{"formula": "orthorhombic Ni1 Pd1 Si2", "sg": "#31", "case": "+2% biaxial strain parallel to (010)", "xc": "GGA-PBE", "cell volume per atom [Å³ per atom]": 14}
{"formula": "NaCl-type RbI", "observed": "volume = 49.21 Å³/atom (diffraction)", "xc": "MACE-MPA-0 (machine-learned potential)", "cell volume per atom [Å³ per atom]": 52}
{"formula": "tetragonal Au1 Mn2 Zn1", "sg": "#123", "case": "+2% [110] uniaxial strain", "xc": "SevenNet-l3i5 (machine-learned potential)", "remark": "doubtful: it relaxed to a cell whose proportions differ from the given one's by over 8%", "cell volume per atom [Å³ per atom]": 16}
{"formula": "orthorhombic Ge1 Si1 Sn2", "sg": "#25", "case": "+0.75% biaxial strain parallel to (100)", "xc": "GFN1-xTB (tight binding)", "cell volume per atom [Å³ per atom]": 28}
{"formula": "trigonal Mg3 Se2 Te1", "sg": "#156", "case": "+1.5% biaxial strain parallel to (0001)", "xc": "GGA-PBEsol", "cell volume per atom [Å³ per atom]": 29}
{"formula": "rhombohedral F6 Li1 Pt1", "sg": "#148", "xc": "MACE-MPA-0 (machine-learned potential)", "cell volume per atom [Å³ per atom]": 14}
{"formula": "tetragonal Al3 Ga2 Sb5", "sg": "#119", "xc": "r²SCAN", "cell volume per atom [Å³ per atom]": 29}
{"formula": "orthorhombic Au4 Ge1 Sb4 Si1", "sg": "#38", "xc": "GGA-PBE", "cell volume per atom [Å³ per atom]": 25}
{"formula": "tetragonal Cu1 O2 Sn1", "sg": "#99", "xc": "PBE+D3", "cell volume per atom [Å³ per atom]": 16}
{"formula": "tetragonal Ge1 S2", "sg": "#136", "observed": "Ge1 S2 (I-42d): volume = 22.88 Å³/atom (diffraction)", "xc": "GGA-PBEsol", "cell volume per atom [Å³ per atom]": 19}
{"formula": "tetragonal Ca1 Cl1 Mo1 Se2", "sg": "#119", "xc": "PET-OMat-S (machine-learned potential)", "cell volume per atom [Å³ per atom]": 27}
{"formula": "Ba2LaNbO6", "sg": "C2/m", "case": "-0.75% biaxial strain in the (010) plane", "observed": "unstrained Ba2LaNbO6 (C2/m): volume = 16.10 Å³/atom (diffraction)", "xc": "GGA-PBEsol", "cell volume per atom [Å³ per atom]": 16}
{"formula": "cubic Ag1 Cu1 Pd2", "sg": "#225", "xc": "GGA-PBE", "cell volume per atom [Å³ per atom]": 15}
{"formula": "rutile VO2", "observed": "volume = 9.77 Å³/atom (diffraction)", "xc": "GGA-PBEsol", "cell volume per atom [Å³ per atom]": 10}
{"formula": "orthorhombic Al2 Bi1 Ni6 Sb1", "sg": "#25", "xc": "MACE-MPA-0 (machine-learned potential)", "cell volume per atom [Å³ per atom]": 15}
{"formula": "rhombohedral Cd1 Cl2", "sg": "#166", "case": "+1% biaxial strain parallel to (0001)", "observed": "unstrained Cd1 Cl2 (R-3m): volume = 24.94 Å³/atom (diffraction)", "xc": "PBE+D3(BJ)", "cell volume per atom [Å³ per atom]": 25}
{"formula": "trigonal Ga2 In2 Se3 Te1", "sg": "#156", "xc": "PET-OMat-S+D3(BJ) (machine-learned potential)", "cell volume per atom [Å³ per atom]": 28}
{"formula": "Ti3P2S3", "sg": "P-62m", "xc": "PET-MAD-S 1.6 (machine-learned potential)", "cell volume per atom [Å³ per atom]": 17}
{"formula": "tetragonal Co1 Ir1 Si4", "sg": "#123", "xc": "optB88-vdW", "cell volume per atom [Å³ per atom]": 15}
{"formula": "Nb4CN3", "sg": "C2/m", "case": "P-3m1 order", "xc": "GGA-PBE", "cell volume per atom [Å³ per atom]": 11}
{"formula": "monoclinic Al2 In1 N3", "sg": "#9", "case": "-1.5% biaxial strain parallel to (010)", "xc": "GGA-PBEsol", "cell volume per atom [Å³ per atom]": 12}
{"formula": "rhombohedral Cr1 O2 Pd1", "sg": "#166", "xc": "GGA-PBE", "remark": "not the ground state", "cell volume per atom [Å³ per atom]": 12}
{"formula": "hexagonal Bi2 Ga1 In1 O6", "sg": "#187", "case": "at a pressure of 6 GPa", "xc": "MACE-MPA-0+D3(BJ) (machine-learned potential)", "cell volume per atom [Å³ per atom]": 14}
{"formula": "ThPt2", "sg": "Fd-3m", "xc": "r2SCAN+rVV10", "cell volume per atom [Å³ per atom]": 20}